MoCs₂I₂Cl₄ (space group #139) / r²SCAN+U+rVV10 / closest Mo–Cl contact distance: 2.39 Å / closest Mo–I contact distance: 2.81 Å / closest Cs–Cl contact distance: 3.77 Å
Fe₂PO₄Cl (space group #15) / r²SCAN+U shifted to the HSE06 gap / refractive index n along [010] at λ = 589 nm: 1.79 / RI at 589 nm (9° from the c axis): 1.80 / index of refraction at 589 nm approximately perpendicular to the bc-plane: 1.85
Sc2PdGa (space group P4/mmm) / r2SCAN / colour parameter L*: 74 / CIELAB a*: 4 / yellowness (b*): 4 / metric chroma C*ab: 5
La2CoMnO6 (space group R-3) / r²SCAN+U / effective mass of electrons: 1.40 m_0
Sr2Rh3O8 (space group C2/m) / r2SCAN / elastic constant C46: 1.9 GPa
C₁₆H₁₁N₅O₇ (space group #2) / r²SCAN+rVV10 / electron occupation of the 2p subshell per nitrogen atom: 2.5 / occupied N 2p band centre relative to the VBM: -6.55 eV
C6H8FeN10O2S2 (space group C2/c) / r²SCAN+rVV10 / main component Vzz of the EFG tensor at Fe: -8.77 ×10²¹ V/m² / ηQ(Fe): 0.96 / main component Vzz of the EFG tensor at O: -15.5 ×10²¹ V/m² / ηQ(O): 0.61 / magnitude of the O quadrupole coupling constant: 9.62 MHz / maximum oxygen nuclear quadrupole resonance (NQR) frequency: 2.71 MHz
ErSI (space group Pmmn) / r²SCAN+rVV10 / electron occupation of the 5d subshell per erbium atom: 1.8 / electron occupation of the 3p subshell per sulfur atom: 4.7 / occupied S 3p band centre relative to the VBM: -2.02 eV / electron occupation of the 5p subshell per iodine atom: 5.3 / occupied I 5p band centre relative to the VBM: -1.25 eV
LaSrAsSe (space group #160) / HSE06 / calculated band gap: 1.36 eV
AgYCaTe₃ (space group #11) / r²SCAN+rVV10 / mean atoms-in-molecules (AIM) basin volume for Ag: 21.0 Å3 / mean atoms-in-molecules (AIM) basin volume for Ca: 15.3 Å3 / mean atoms-in-molecules (AIM) basin volume for Y: 16.1 Å3 / mean atoms-in-molecules (AIM) basin volume for Te: 42.0 Å3
CuNiZr (space group #63) / r2SCAN / elastic constant C11: 219 GPa / elastic constant C12: 128 GPa / elastic constant C13: 124 GPa / elastic constant C22: 227 GPa / elastic constant C23: 119 GPa / elastic constant C33: 227 GPa
Lu4Zn5Ge6 (space group Cmc21) / r2SCAN / intraband plasma frequency: 1.33 eV / root-mean-square Fermi velocity: 4.21 ×10⁵ m/s / product of resistivity and mean free path: 126 ×10⁻¹⁶ Ω m² / smallest intraband plasma frequency: 1.00 eV / highest plasma frequency ωp in any direction: 1.50 eV / resistivity × MFP along the best axis: 102 ×10⁻¹⁶ Ω m²
Al₈Mg₃Ba₃ (space group #71) / r2SCAN / intraband plasma frequency: 3.00 eV / root-mean-square Fermi velocity: 6.01 ×10⁵ m/s / product of resistivity and mean free path: 35.3 ×10⁻¹⁶ Ω m² / smallest intraband plasma frequency: 2.33 eV / highest plasma frequency ωp in any direction: 3.42 eV / resistivity × MFP along the best axis: 30.6 ×10⁻¹⁶ Ω m²
Sn₃TiLa (space group #194) / r2SCAN / ε2^inter(3 eV): 16 / ε2^inter(5 eV): 10
Ir₃Ta₂MgSb₃ (space group #9) / r2SCAN / energy above the hull (EAH): 0.0 meV atom⁻¹ / E_coh per atom: 5.84 eV per atom / crystallographic density Dx: 12.27 g/cm^3 / heat of formation with spin-orbit effects included: -0.649 eV per atom
NpNa₂GeTe₄ (space group #10) / r²SCAN+rVV10 / closest Ge–Te contact distance: 3.00 Å / closest Np–Te contact distance: 3.01 Å / closest Na–Te contact distance: 3.20 Å
Rb₂Co(SO₄)₂·6H₂O Tutton's salt / r²SCAN+U / V/N: 11.0 Å3/atom [lab value: volume 11.07 Å³/atom (293 K, diffraction)]
RuNiYB₂ (space group #119) / r2SCAN / ε2^inter(3 eV): 12 / ε2^inter(5 eV): 7.0
YbLiFr₂I₆ (space group #225) / r²SCAN+rVV10 / Fermi-level density of states: 0.66 per eV per atom
ordered WTe₀.₅Se₁.₅ (space group #156) / r²SCAN+rVV10 / calculated dE_g^dir/d ln V: -1.36 eV / inverse volume compressibility: 38.7 GPa
WMoNi6 (space group Pmm2) / r2SCAN / intraband plasma frequency: 3.77 eV / root-mean-square Fermi velocity: 3.05 ×10⁵ m/s / product of resistivity and mean free path: 11.5 ×10⁻¹⁶ Ω m² / smallest intraband plasma frequency: 2.53 eV / highest plasma frequency ωp in any direction: 5.41 eV / resistivity × MFP along the best axis: 5.61 ×10⁻¹⁶ Ω m²
MgPd5 (space group Cmmm) / r2SCAN / G-modulus: 51.3 GPa / E: 139 GPa / negative ratio of transverse to axial strain: 0.35 / crystallographic density Dx: 10.2 g/cm^3 / inverse volume compressibility: 157 GPa / Ranganathan–Ostoja-Starzewski anisotropy index: 1.5
InMgY (space group #194) / r2SCAN / B0: 58 GPa
Zn2Sn3O8 (space group C2/m) / r2SCAN / effective mass of electrons: 0.27 m_0